formula; symmetry; case; method; remark; result; measured
WSeTe; -; ultrathin sheet, bilayer, 180° twist, Se on top of Te; rVV10; -; binding energy of the two layers 0.316 J/m²; -
Be4IBr6Cl; Pm; 1/1 superlattice; DFT-LDA; -; electron effective mass 0.29 m_e; -
Pt3PdSi2Ge2; P1; 2 + 2 superlattice; GGA-PBE; -; density of states within about 0.4 eV of the Fermi level 0.282 states/eV per atom; -
In2GaAs2Sb; P3m1; -; GGA-PBE; -; density of states within about 0.4 eV of the Fermi level 0.075 states/eV per atom; -
CuNiMnIn; P4/mmm; 2 + 2 superlattice; GGA-PBEsol; -; "density 8.851 g/cm³; mean distance to the nearest neighbour 2.601 Å; lattice constant a 4.233 Å; lattice constant c 12.23 Å; mean distance from Ni to its 8 nearest neighbours 2.583 Å; mean distance from Cu to its 8 nearest neighbours 2.639 Å"; -
TiMoS4; P-6m2; -; GFN1-xTB (tight binding); doubtful: it relaxed to a cell whose proportions differ from the given one's by over 8%; "shear modulus (Hill average) 18.26 GPa; Young's modulus (Hill average) 49.27 GPa; elastic constant C11 138.6 GPa; elastic constant C12 49.45 GPa; elastic constant C13 15.44 GPa; elastic constant C33 81.67 GPa"; -
Ga2PAs; Cm; -; PET-OMAD-S (machine-learned potential); -; volume 21.4 Å³/atom; -
chalcopyrite silver aluminum sulfide; I-42d; -; PET-OMAD-S (machine-learned potential); -; formation energy -0.76 eV/atom; -
SrPdPt; Imma; 1/1 superlattice; LAK; doubtful: it includes the strain energy of another functional's geometry; formation energy -0.79 eV/atom; -
NbSbTe8; P4/m; 2/2 superlattice; PET-OMat-S (machine-learned potential); -; volume 32.8 Å³/atom; -
AlGaPAs; R3m; 2/2 superlattice; DFT-LDA; -; calculated band gap 1.20 eV; -
Nb3CN2; P-6m2; -; GGA-PBEsol; -; formation energy -1.03 eV/atom; -
FeSeS; P2/m; 1/1 superlattice; PET-OMat-S+D3(BJ) (machine-learned potential); -; bulk modulus 149 GPa; -
CuRuRhNiAl4; Pmm2; 1/1 superlattice; r²SCAN; -; mean distance from Cu to its 8 nearest neighbours 2.578 Å; -
CoTa2; Fm-3m; -; revTPSS; -; magnetic moment 0.32 μB/atom; -
tin disulfide; -; ultrathin sheet, bilayer, 180° twist, S on top of Sn; HSEsol; -; electron affinity 5.17 eV; -
Mg4SSe2Te; I-42m; -; MACE-MPA-0 (machine-learned potential); -; volume 27.7 Å³/atom; -
Au2AgIn; Pmm2; -; r²SCAN; doubtful: it includes the strain energy of another functional's geometry; formation energy -0.14 eV/atom; -
MnP-type palladium monogermanide; Pnma; -; MS2; doubtful: it includes the strain energy of another functional's geometry; formation energy -0.50 eV/atom; -
NbSF2; P4/mmm; -; GGA-PBEsol; -; "density 3.520 g/cm³; mean distance to the nearest neighbour 2.105 Å; lattice constant a 4.052 Å; lattice constant c 4.682 Å; mean distance from Nb to its 4 nearest neighbours 2.026 Å"; -
Hf3CN; R32; -; MACE-MPA-0 (machine-learned potential); -; "shear modulus (Hill average) 103.9 GPa; Young's modulus (Hill average) 269.4 GPa; elastic constant C11 371.1 GPa; elastic constant C12 152.5 GPa; elastic constant C13 135.1 GPa; elastic constant C33 400.7 GPa"; -
TiSnO4; Cmmm; 1/1 superlattice; GGA-PBEsol; -; "density 5.651 g/cm³; mean distance to the nearest neighbour 1.980 Å; lattice constant a 6.633 Å; lattice constant b 6.653 Å; lattice constant c 3.071 Å; mean distance from Ti to its 6 nearest neighbours 1.969 Å"; -
MoTe2; -; sheet, two layers, turned 180°, Te over Te; optB86b-vdW; -; ionization potential 5.06 eV; -
TaNbCN; Pmm2; 1/1 superlattice; GGA-PBEsol; -; volume 11.0 Å³/atom; -
Sr2CuO2Br; R-3m; -; DFT-LDA; -; "density 4.657 g/cm³; mean distance to the nearest neighbour 2.206 Å; lattice constant a 3.958 Å; lattice constant c 27.65 Å; mean distance from Sr to its 3 nearest neighbours 2.370 Å"; a = 4.024, c = 28.511 Å (diffraction)
Ti2NbVCr2N6; P-3m1; 2/2 superlattice; PET-OMat-S (machine-learned potential); -; bulk modulus 257 GPa; -
tantalum nitride; I41md; -; GGA-PBEsol; -; volume 10.6 Å³/atom; TaN (P6/mmm): volume = 11.28 Å³/atom (diffraction)
strontium digermanide; P6/mmm; -; PBE+D3(BJ); doubtful: it includes the strain energy of another functional's geometry; formation energy -0.48 eV/atom; -
BaSrPt2AsP; P-3m1; 2/2 superlattice; GGA-PBE; -; volume 24.7 Å³/atom; -
AgSn; R-3m; -; PET-OMat-S (machine-learned potential); -; formation energy 0.04 eV/atom; -
platinum dioxide; -; ultrathin sheet, bilayer, 180° twist, O above subsurface O; HSE06@PBE; -; calculated band gap 3.04 eV; -
tungsten disulfide; -; ultrathin sheet, bilayer, one layer rotated by 180°, S directly above S; GGA-PBE; -; electron affinity 3.83 eV; -